DFT results

NaAlAsI (Fmmm), -1% biaxial strain in the (010) plane by HSE06@PBE -> calculated smallest direct gap 2.137 eV
rhombohedral AgBiSe2 (R-3m), +2.4% biaxial strain in the (11-20) plane, other dimensions held by DFT (PBE) -> calculated smallest direct gap 0.872 eV
orthorhombic MgCdHg2Te4 (Pmm2), +1.5% [001] uniaxial strain, lateral dimensions fixed by HSE06@PBE -> calculated smallest direct gap 0.920 eV
rutile GeO2 (P42/mnm) by GW (G0W0@PBE) -> calculated smallest direct gap 3.332 eV [experiment: band gap 4.6 eV (rutile, single crystal, spectroscopic ellipsometry)]
zinc-blende BP (F-43m) by DFT (PBE) -> calculated smallest direct gap 3.398 eV [experiment: BP (F-43m): smallest direct gap 4.25 eV (film, photo- and electroreflectance)]
orthorhombic Pb2PNbO6 (Pmm2), constrained to the Pb2AsNbO6 lattice by LAK -> calculated smallest direct gap 1.346 eV
trigonal HfSeS (P-3m1) by DFT-LDA (remark: doubtful: the gap is so narrow that the bands may be crossed or inverted) -> calculated smallest direct gap 0.918 eV
cubic SrCd3F8 (Pm-3m), at p = 6 GPa by HSE06@PBE -> calculated smallest direct gap 5.837 eV
monoclinic In2Ga3AlN6 (Pm), biaxial ε∥ = +0.75%, (001) plane by HSE06@PBE -> calculated smallest direct gap 1.579 eV
orthorhombic GaAlAsSb (Pmm2), biaxial ε∥ = -1%, (001) plane by HSE06@PBE -> calculated smallest direct gap 0.825 eV
trigonal GeSiC2 (P3m1) by hybrid DFT (HSE06) -> calculated smallest direct gap 4.888 eV
GeSSe, sheet, -2% biaxial strain in its plane by HSE06+D3(BJ) -> calculated smallest direct gap 1.382 eV
monoclinic Sn2SiGe7C10 (C2), strained +2.25% in shear between [100] and [001] by PBE+D3(BJ) -> calculated smallest direct gap 1.387 eV
orthorhombic BaSrHfZrO6 (Pmmm), +1% [001] uniaxial strain, lateral dimensions fixed by DFT (PBE) -> calculated smallest direct gap 3.544 eV
monoclinic MgCdZn2Te4 (Cm), biaxial ε∥ = +0.75%, (001) plane by PBE0@PBE -> calculated smallest direct gap 2.551 eV
trigonal Hf2TiO6 (P-3m1) by DFT (PBE) -> calculated smallest direct gap 1.992 eV
monoclinic HfZrTi2S8 (Pm), biaxial ε∥ = -3.6%, (001) plane by PBE0+D3(BJ)-ATM (remark: doubtful: the step to a band edge, which was taken from another method's bands, may not hold here) -> calculated smallest direct gap 1.704 eV
NaCl-type BaO by GW (G0W0@PBE) -> calculated smallest direct gap 3.393 eV [experiment: smallest direct gap 3.98 eV (NaCl type, single crystal, 2 K, direct gap at X point)]
PtSSe, nanosheet, ε_biax = +2% in plane by GFN1-xTB (tight binding) -> calculated smallest direct gap 1.230 eV
Cs2Hg2Sb2SeS5 (Cm) by HSE06@PBE -> calculated smallest direct gap 2.099 eV
ZrCl4 (P2/c), at 4 GPa by HSE06@PBE -> calculated smallest direct gap 4.764 eV
trigonal Cu2GaAlO4 (P-3m1) by RPBE -> calculated smallest direct gap 2.196 eV
AlAs, (001) plane strained biaxially by -3%, remaining dimensions unchanged by PBE+D3 -> calculated smallest direct gap 2.470 eV [experiment: unstrained AlAs (zincblende, F-43m): smallest direct gap 2.95 eV (300 K)]
rhombohedral InAlO3 (R3m), biaxial ε∥ = -1.5%, (10-10) plane by HSE06@PBE -> calculated smallest direct gap 3.974 eV